YPtCrO6 (P-31c) was studied in r²SCAN, where its site moments (Pt) equals -0.15 μB and its site moments (Cr) equals 1.40 μB.

PtAuZn6 (C2/m) was studied in r²SCAN, where its plasma frequency equals 7.18 eV, its rms Fermi velocity equals 11.0 ×10⁵ m/s, its resistivity times mean free path equals 10.8 ×10⁻¹⁶ Ω m², its lowest plasma frequency equals 6.70 eV, its highest plasma frequency equals 7.85 eV and its resistivity times mean free path along best axis equals 9.29 ×10⁻¹⁶ Ω m².

Within r²SCAN+SOC, D023 MnPd3 is found to have a magnetic anisotropy constant of 0.43 MJ/m³ and a magnetic anisotropy energy of 0.16 meV per magnetic atom.

MgTi4Zn5 (P4/mmm) was studied in r²SCAN, where its plasma frequency equals 4.19 eV, its rms Fermi velocity equals 5.28 ×10⁵ m/s, its resistivity times mean free path equals 15.4 ×10⁻¹⁶ Ω m², its lowest plasma frequency equals 2.45 eV, its highest plasma frequency equals 4.83 eV and its resistivity times mean free path along best axis equals 11.6 ×10⁻¹⁶ Ω m².

Within r²SCAN, NaTiVS3 (Cmcm) is found to have an energy of formation of -1.4 eV per atom.

PdCrBr6 (C2/m) was studied in r²SCAN+U+rVV10, where its mean electron mass equals 6.60 electron masses.

Within r²SCAN+rVV10, AgSn4Te5 (I4/mmm) is found to have a width of hyperbolic range of 0.00 eV and a mean interband ε2 from 800 to 2500 nm of 23.

MnRhIr2 (I4/mmm) was studied in r²SCAN, where its mean Bader charge (Mn) equals 0.97 e, its mean Bader charge (Rh) equals -0.09 e and its mean Bader charge (Ir) equals -0.44 e.

Mg14NiFeO16 (Pmmm) was studied in r²SCAN+U, where its computed band gap equals 2.9 eV.

As measured, Cs2GeSe4 (monoclinic) has a density of 4.34 g/cm³ (single crystal, calculated from X-ray cell). Cs2GeSe4 (C2/m) was studied in r²SCAN+rVV10, where its shear modulus equals 7.9 GPa, its Young's modulus equals 20.3 GPa, its Poisson ratio equals 0.29, its density equals 4.36 g/cm³, its hydrostatic bulk modulus equals 16.3 GPa and its universal anisotropy index equals 1.2.

As measured, Co2Te3O8 (C2/c) has a bulk modulus of 40 GPa (powder, synchrotron X-ray diffraction in neon). Within r²SCAN+U, Co2Te3O8 (C2/c) is found to have a bulk modulus of 53 GPa.

Within HSE, C6H14N4 (C2/c) is found to have a computed least direct gap of 4.29 eV and a computed band gap with spin-orbit coupling of 4.22 eV.

TiMnPd2 (I4/mmm) was studied in r²SCAN+SOC, where its magnetic anisotropy constant equals -0.70 MJ/m³ and its magnetic anisotropy energy equals -0.26 meV per magnetic atom.

La6CoZn2 (P-62m) was studied in r²SCAN, where its volume equals 28 Å³ per atom.

InGeTaO6 (P-31c) was studied in HSE, where its computed least direct gap equals 4.81 eV, its computed band gap with spin-orbit coupling equals 4.76 eV and its computed least direct gap with spin-orbit coupling equals 4.81 eV.

Within r²SCAN, Hf2NiPd3Al2 (P3m1) is found to have a permittivity at 633 nm (ε1) of 3.6 and a permittivity at 633 nm (ε2) of 9.0.